{"compound": "SbAs", "space_group": "R3m, No. 160", "method": "rVV10", "E_f [eV per atom]": 0.0}
{"compound": "HoPt3", "space_group": "Pm-3m, No. 221", "method": "PBE0", "E_f [eV per atom]": -1.2}
{"compound": "orthorhombic ZnSb", "method": "vdW-DF3-opt2", "E_f [eV per atom]": 0.0, "lab value": "formation enthalpy -3.6 kcal/mol (298 K)"}
{"compound": "Ca5Ge2Bi", "space_group": "I4/mcm, No. 140", "method": "r2SCAN", "E_f [eV per atom]": -0.9}
{"compound": "La6CSb2", "space_group": "Fm-3m, No. 225", "method": "r2SCAN+rVV10", "E_f [eV per atom]": -0.7}
{"compound": "Cr4Fe5", "space_group": "I4/mmm, No. 139", "method": "r2SCAN", "E_f [eV per atom]": 0.2}
{"compound": "BaBi(PO4)2", "space_group": "P-3, No. 147", "method": "r2SCAN", "E_f [eV per atom]": -2.3}
{"compound": "CsVO3", "space_group": "Pbcm, No. 57", "method": "r2SCAN0", "E_f [eV per atom]": -2.5}
{"compound": "rock-salt TbN", "method": "PBE0", "E_f [eV per atom]": -1.8, "lab value": "formation enthalpy -350 kJ/mol (powder, 298 K, oxide melt solution calorimetry)"}
{"compound": "Tl2PaSnSe4", "space_group": "P2/m, No. 10", "method": "r2SCAN+rVV10", "E_f [eV per atom]": -0.9}
{"compound": "LuNpON", "space_group": "Pmma, No. 51", "method": "r2SCAN", "E_f [eV per atom]": -2.3}
{"compound": "Cs2NaPuCl6", "space_group": "Fm-3m, No. 225", "method": "r2SCAN+rVV10", "E_f [eV per atom]": -2.4, "lab value": "formation enthalpy -2294.2 kJ/mol, or -2.3778 eV/atom (single crystal, 298.15 K)"}
{"compound": "Ca2CoRuO6", "space_group": "P-1, No. 2", "method": "r2SCAN+U", "E_f [eV per atom]": -2.1}
{"compound": "hexagonal VSi2", "method": "r2SCAN0", "E_f [eV per atom]": -0.5, "lab value": "formation enthalpy -112 kJ/mol (by high-temperature calorimetry)"}
{"compound": "PuNF", "space_group": "R-3m, No. 166", "method": "r2SCAN", "E_f [eV per atom]": -2.6}
{"compound": "CdI2-type VCl2", "method": "r2SCAN0", "E_f [eV per atom]": -2.3, "lab value": "formation enthalpy -452 kJ/mol (298 K)"}
{"compound": "K3Np2O7", "space_group": "C2, No. 5", "method": "r2SCAN", "E_f [eV per atom]": -2.8}
{"compound": "A15-type V3Ge", "method": "PBE0", "E_f [eV per atom]": -0.5, "lab value": "formation enthalpy -141.2 kJ/mol, or -0.3659 eV/atom (cubic, 298 K)"}
{"compound": "alpha-Ti3AlC2", "method": "r2SCANh", "E_f [eV per atom]": -0.9}